ZnAs2 (P43212), (001) surface, 19.3 Å film by SCAN+rVV10 -> computed band gap 1.30 eV [measured: bulk ZnAs2 (P21/c): band gap 1.05 eV (a direct gap, at an unstated temperature, from exciton absorption spectra)]
Co3Ni3Si4 (Pmm2, orthorhombic), neutral vacancy on the Si sublattice (site 2 of 4), 30-atom cell by GAM -> density of states within about 0.4 eV of the Fermi energy 0.812 states/eV per atom, spin polarization near E_F -39.05 %, total magnetic moment per cell 9.483 μ_B, largest local magnetic moment (spin contribution) 1.304 μ_B
ScPd6Sn2 (P-62m, hexagonal) by HSE06 -> density of states within about 0.4 eV of the Fermi energy 0.235 states/eV per atom
Al3B3As4Sb2 (P3m1, trigonal), substitutional Te on the As site (site 2 of 4), 1 in 12 by r²SCAN -> energy of substitution 0.85 eV